DFT results

r2SCAN+rVV10 gives PtCOCl2 (P-1) a magnetic moment of 0.0 μB/atom. r²SCAN gives H₂MoNb (P6̄m2) a magnetic moment of 0.0 μB/atom. r2SCAN+rVV10 predicts that perovskite CrInO₃ has a magnetic moment of 0.0 μB/atom. r²SCAN gives SmAuIn (P-62m) (remark: 4f moments left out) a magnetic moment of 0.0 μB/atom. r²SCAN gives N₂NaW (P6₃/mmc) a magnetic moment of 0.0 μB/atom. PBEsol predicts that BMgRh₆Ti (F4̄3m) has a magnetic moment of 0.0 μB/atom. PBE predicts that FeLa₂MgO₆ (P2₁/c) has a magnetic moment of 0.2 μB/atom. r²SCAN gives BiSc4O4Br (Imma) a magnetic moment of 0.0 μB/atom. r2SCAN+rVV10 predicts that KBe2F5 (P321) has a magnetic moment of 0.0 μB/atom. r²SCAN gives B₆UW₂ (R3̄m) (remark: the magnetic order is undecided) a magnetic moment of 0.1 μB/atom. r2SCAN+rVV10 predicts that S₄TaTl₃ (I4̄3m) has a magnetic moment of 0.0 μB/atom. r²SCAN gives barium iron molybdate (P6̄m2) a magnetic moment of 0.4 μB/atom. In experiments on Ba2FeMoO6 (Fm-3m), the saturation moment per atom is 0.37 μB (polycrystal, 8 K, SQUID magnetometry). r2SCAN+rVV10 gives Ba₂O₄Sb (I4/mmm) a magnetic moment of 0.0 μB/atom. r²SCAN predicts that BiRbSr (R3̄m) has a magnetic moment of 0.0 μB/atom. r2SCAN+rVV10 predicts that Pb2ZnWO6 (Cm) has a magnetic moment of 0.0 μB/atom. r²SCAN gives EuThRh2H6 (Fm-3m) a magnetic moment of 0.7 μB/atom. r2SCAN+U predicts that FeTi3O8 (Cmmm) has a magnetic moment of 0.0 μB/atom. r²SCAN gives HfRu₉ (Pmma) a magnetic moment of 0.0 μB/atom. HSE06 predicts that Al₄HfO₈ (C2/m) has a magnetic moment of 0.0 μB/atom. r²SCAN predicts that BaBiPt₂ (P6₃/mmc) has a magnetic moment of 0.0 μB/atom. r2SCAN+rVV10 predicts that RbF·2H₂O (Ama2) has a magnetic moment of 0.0 μB/atom. r²SCAN gives IrAgIn4 (I4/mcm) a magnetic moment of 0.0 μB/atom. r2SCAN+D4 predicts that Cl₅OP (P1̄) has a magnetic moment of 0.0 μB/atom. PBE predicts that Cs₄MnPbTe₄ (I222) has a magnetic moment of 0.0 μB/atom.